DFT results

Formula, Symmetry, System, Method, Remark, Result, lab value
TiTaNbC3, I4mm, "neutral Ta vacancy, 30-atom cell", PBE, -, density of states within about 0.4 eV of the Fermi level 0.270 states/eV per atom, -
Ta₂W₂CN, P2/m, "Vac_N[0], calculated in a cell of 24 atoms", r2SCAN, -, density of states within about 0.4 eV of the Fermi level 0.464 states/eV per atom, -
Fe₆Co₅Ni, Pmmm, "Zn_Co (site 3 of 3), doped with 20% zinc", vdW-DF, -, density of states within about 0.4 eV of the Fermi level 0.937 states/eV per atom; spin polarisation near the Fermi level -66.11 %; net spin moment of the cell 23.67 μB; largest spin moment on one atom 2.721 μB, -
CrAlB₃, Cm, -, r2SCAN, -, density of states within about 0.4 eV of the Fermi level 0.220 states/eV per atom, -
SbAs₄, C2/m, "Bi_Sb, substitution level 1/6", PBEsol, -, density of states within about 0.4 eV of the Fermi level 0.164 states/eV per atom, -
fcc Au, -, -, PBE, -, density of states within about 0.4 eV of the Fermi level 0.315 states/eV per atom, -
Ge₃C, P3m1, "Vac_Ge[0] (site 6 of 6), calculated in a cell of 32 atoms", GFN1-xTB (tight binding), -, density of states within about 0.4 eV of the Fermi level 0.180 states/eV per atom, -
face-centered cubic Ti, -, -, revPBE, -, density of states within about 0.4 eV of the Fermi level 1.622 states/eV per atom, -
ScN, Fm3̄m, "Vac_Sc[0], calculated in a cell of 32 atoms", LDA, -, density of states within about 0.4 eV of the Fermi level 0.254 states/eV per atom, -
HfZrAl, Ima2, -, PBEsol, -, density of states within about 0.4 eV of the Fermi level 0.991 states/eV per atom, -
Pt₂Pd₄Si₃, Amm2, -, LAK, -, density of states within about 0.4 eV of the Fermi level 0.184 states/eV per atom, -
HfZr2TiSi4, Pm, -, PBEsol, -, density of states within about 0.4 eV of the Fermi level 0.332 states/eV per atom, -
GaB₃N₂P₂, Cm, -, PBE+D3(BJ), -, density of states within about 0.4 eV of the Fermi level 0.092 states/eV per atom, -
MgCu₂ZnO₄, Pmmm, -, LDA, -, density of states within about 0.4 eV of the Fermi level 0.333 states/eV per atom, -
W₂C, P3̄1m, "B_C (site 1 of 2), substitution level 1/9", PBEsol, -, density of states within about 0.4 eV of the Fermi level 0.535 states/eV per atom, -
cubic Ti₂C, -, "B_C, doped with 25% boron", PBE, -, density of states within about 0.4 eV of the Fermi level 0.623 states/eV per atom, -
MgY₂C₂, P6̄m2, "Ag_Mg, substitution level 1/7", r2SCAN, "doubtful: the average over energy may be far from the value at the Fermi level itself, and can even change the other way", density of states within about 0.4 eV of the Fermi level 0.229 states/eV per atom, -
Ni, Fm3̄m, -, PW91, -, density of states within about 0.4 eV of the Fermi level 1.508 states/eV per atom; spin polarisation near the Fermi level -63.96 %; largest spin moment on one atom 0.623 μB, "ordered moment 0.62 μB (for Ni, neutron scattering)"
hcp Y, P63/mmc, "neutral C interstitial, 36-atom cell", PBEsol, -, density of states within about 0.4 eV of the Fermi level 1.604 states/eV per atom, -
B2 NiAl, Pm3̄m, "In_Al, substitution level 1/16", LAK, doubtful: the cell isn't fully relaxed, density of states within about 0.4 eV of the Fermi level 0.442 states/eV per atom, -
VS2, -, "neutral S-on-V antisite in a sheet, 36-atom cell", PBEsol, -, density of states within about 0.4 eV of the Fermi level 0.524 states/eV per atom; spin polarisation near the Fermi level -2.15 %; net spin moment of the cell 4.348 μB; largest spin moment on one atom 0.523 μB, -
MgHf₂N₃I, P4/mmm, -, r²SCAN+rVV10, -, density of states within about 0.4 eV of the Fermi level 0.185 states/eV per atom, -
NbWTa2S6Se2, Pm, -, PBE+D3(BJ), -, density of states within about 0.4 eV of the Fermi level 0.526 states/eV per atom; energy of mixing from WTaS3Se and NbTaS3Se in the Pm structure 3.781 meV/atom, -
ZrTi₇N₄, Amm2, "Vac_Ti[0] (site 3 of 4), calculated in a cell of 24 atoms", PBEsol+SOC, -, density of states within about 0.4 eV of the Fermi level 0.650 states/eV per atom, -
Hf₂TaNbTe₈, C2/m, -, r²SCAN+D3(BJ), -, density of states within about 0.4 eV of the Fermi level 0.494 states/eV per atom; energy of mixing from HfTaTe4 and HfNbTe4 in the P2/m structure -0.760 meV/atom, -
NbMoS4, P-6m2, "Bi substituting for S (next to 3 Mo), 25% Bi", LDA, -, density of states within about 0.4 eV of the Fermi level 0.614 states/eV per atom, -
BaSrAu10, P6/mmm, -, PBE, -, density of states within about 0.4 eV of the Fermi level 0.371 states/eV per atom, -
Cs₂HgGeCl₆, Amm2, "Vac_Cl[0] (next to 1 Ge and 1 Hg), calculated in a cell of 30 atoms", PBE, -, density of states within about 0.4 eV of the Fermi level 0.053 states/eV per atom, -
PdSe₂, Pbca, -, rVV10, -, density of states within about 0.4 eV of the Fermi level 0.597 states/eV per atom, -
RuO2, P42/mnm, under +1% of biaxial strain in the (001) plane, BLYP, -, density of states within about 0.4 eV of the Fermi level 0.652 states/eV per atom, -
Hf₃Ta₂C₅, Immm, "B_C (next to 2 Hf and 4 Ta), doped with 10% boron", r2SCAN, -, density of states within about 0.4 eV of the Fermi level 0.212 states/eV per atom, -
V2Si3C5, P3m1, "neutral C-on-Si antisite (site 3 of 3), 40-atom cell", LDA, -, density of states within about 0.4 eV of the Fermi level 0.411 states/eV per atom; largest spin moment on one atom 0.000 μB, -